DFT results

At the PBEsol level, orthorhombic TiPtSiGe (space group Pmn2_1, orthorhombic) (+1% strain applied along the [100] axis) shows a calculated band-gap energy of 0.00 eV.
At the MACE-MPA-0 (machine-learned potential) level, orthorhombic ordered In0.5Ga0.5Te (space group I222, orthorhombic) (3 GPa) shows a cell volume per atom of 28.1 Å3/atom.
At the WC level, orthorhombic NbRhCoAg intermetallic (space group Pmmm, orthorhombic) (+1% isotropic strain within the (001) plane) shows a DOS within ~0.2 eV of EF of 0.256 states/eV per atom and an average Fermi velocity of 3.708 10⁵ m/s.
At the r2SCAN level, tetragonal RuWO5 (ruthenium tungsten oxide) (space group I4mm, tetragonal) (shear strain of +2.25% between the [100] and [001] directions) shows a calculated band-gap energy of 0.00 eV.
At the PBEsol level, orthorhombic Zr2Ni2ZnGe (zirconium nickel zinc germanide) (space group Amm2, orthorhombic) (-2% strain applied along the [010] axis) shows a DOS within ~0.4 eV of EF of 1.018 states/eV per atom and a maximum local spin moment of 0.001 μ_B.
At the RPBE level, monoclinic Li6NbAsO8 (space group P2, monoclinic) (+3% strain along [010], no Poisson relaxation) shows an electron band mass of 1.52 m₀.
According to PET-OMAD-S+D3(BJ) (machine-learned potential), trigonal Hf4ZrS2Se8 (space group P-3m1, trigonal) has a lowest zone-center optical phonon frequency (negative if imaginary) of 18.52 cm^-1.
According to r2SCAN, orthorhombic YInN2 (yttrium indium nitride) (space group Imm2, orthorhombic) (remark: doubtful) has a hole effective mass (harmonic mean over directions) of 0.823 m₀.
According to r2SCAN, tetragonal HfNbC2 (hafnium niobium carbide) (space group P4/mmm, tetragonal) has a cell volume per atom of 11.9 Å3/atom.
According to PBEsol, an isolated sheet of NbMoTe4 (niobium molybdenum telluride) (isotropic in-plane strain of +2%) has a DOS within ~0.2 eV of EF of 0.764 states/eV per atom, a strain energy of 7.393 meV per atom and an average in-plane stress (tensile positive) of 1.643 N/m.
At the TPSS level, orthorhombic CoRuGeSi (space group Pmn2_1, orthorhombic) shows a DOS within ~0.2 eV of EF of 0.509 states/eV per atom, a spin polarisation in the vicinity of the Fermi level of -16.36 % and a maximum local spin moment of 0.527 μ_B.
According to PBE, orthorhombic BaPbTi2O6 (barium lead titanium oxide) (space group Amm2, orthorhombic) has a cell volume per atom of 13.1 Å3/atom.
At the PBE level, cubic RhPtCuAl intermetallic (space group F-43m, cubic) (3 GPa) shows a calculated band-gap energy of 0.00 eV.
At the LDA level, LiGaO2 (space group Pna21) shows a density ρ of 4.400 g/cm3, a mean nearest-neighbor separation of 1.852 Å, an a-axis length of 5.325 Å, a b-axis length of 6.249 Å, a cell length c of 4.930 Å and a min. NN distance for Ga of 1.827 Å. Experimentally, LiGaO2 (Pna21) has a density of 4.19 g/cm³ (orthorhombic, class 2mm) and a = 5.406, c = 5.013 Å (on the paper's own axes).
According to rSCAN, beta-SiC (remark: without LO-TO splitting) has a maximum zone-center phonon frequency (no LO-TO splitting) of 800 cm^-1. Experimentally, SiC (F-43m) has a highest zone-centre phonon of 797.5 cm⁻¹ (3C (zinc blende), 292 K, FTIR reflectance).
At the PBEsol level, trirutile CoTa2O6 shows a maximum local spin moment of 2.548 μ_B.
According to PBEsol, trigonal Hf2Zr4CP5 (space group P3m1, trigonal) has a density ρ of 7.303 g/cm3, a mean nearest-neighbor separation of 2.534 Å, an a-axis length of 3.592 Å, a cell length c of 18.09 Å and a mean bond length between the P site and its 6 nearest neighbours of 2.601 Å.
At the PBEsol level, rock-salt GeTe shows a calculated band-gap energy of 0.19 eV. When GeTe (amorphous) is measured, the optical gap is 0.7 eV (amorphous).
At the PBE+D3(BJ) level, trigonal GeSSe (space group P3m1, trigonal) shows a cell volume per atom of 20.7 Å3/atom.
According to PBE+D3(BJ), wurtzite InN (+0.5% isotropic strain within the (11-20) plane) has a calculated band-gap energy of 0.00 eV. In experiments on unstrained InN (wurtzite, P63mc), the band gap is 0.69 eV (0 K).
According to rVV10, cubic TiC has a calculated band-gap energy of 0.00 eV.
According to PBEsol, orthorhombic ordered Ge0.5Si0.5O2 (space group Cmmm, orthorhombic) (-1.5% strain applied along the [100] axis) (remark: without LO-TO splitting) has a maximum zone-center phonon frequency (no LO-TO splitting) of 889 cm^-1.
According to LAK, orthorhombic AuN2 (gold nitride) (space group Fmmm, orthorhombic) (with the lattice vectors of AuO2) has a DOS within ~0.2 eV of EF of 0.683 states/eV per atom and an average Fermi velocity of 3.516 10⁵ m/s.
According to PBE, monoclinic BaTiSe3 (barium titanium selenide) (space group Pm, monoclinic) (with the lattice vectors of BaTiS3) has a mean nearest-neighbor separation of 2.564 Å and a mean distance between the Se site and its first-shell neighbors of 2.390 Å.
At the PBE level, trigonal WTiAl10 intermetallic (space group P312, trigonal) (-1% strain applied along the [0001] axis) (remark: doubtful) shows a DOS within ~0.4 eV of EF of 0.469 states/eV per atom.
At the LDA level, ZrTe (space group P-6m2) (-0.75% biaxial strain in the (0001) plane) shows a strain energy of 0.995 meV per atom and an average in-plane stress (σxx + σyy)/2 (tensile > 0) of -1.023 GPa.
At the MACE-MPA-0 (machine-learned potential) level, orthorhombic MoFeB2 (molybdenum iron boride) (space group Pmc2_1, orthorhombic) shows a cell volume per atom of 9.3 Å3/atom.
At the r2SCAN level, rhombohedral InBPSb (space group R3m, rhombohedral) shows a lowest zone-center optical phonon frequency (negative if imaginary) of 68.66 cm^-1.
At the PBEsol level, tetragonal Li2CaSrH6 (lithium calcium strontium hydride) (space group P4/mmm, tetragonal) shows a lowest zone-center optical phonon frequency (negative if imaginary) of 103.0 cm^-1.
According to PBE, tetragonal Ba2TiMnO6 (barium titanium manganese oxide) (space group P4/mmm, tetragonal) (with the lattice vectors of Sr2TiMnO6) has a maximum local spin moment of 2.543 μ_B.
According to PBE, L21 MnNi2In has a DOS within ~0.2 eV of EF of 0.691 states/eV per atom, an average Fermi velocity of 4.657 10⁵ m/s, a spin polarisation in the vicinity of the Fermi level of -34.56 % and a maximum local spin moment of 3.577 μ_B. In the lab, it shows an ordered moment of 3.7 μB (for Mn, 15 K, XMCD).
At the PBE level, bixbyite Al2O3 shows a cell volume per atom of 9.0 Å3/atom. Measurements on Al2O3 (R-3c) find a volume of 8.47 Å³/atom (diffraction).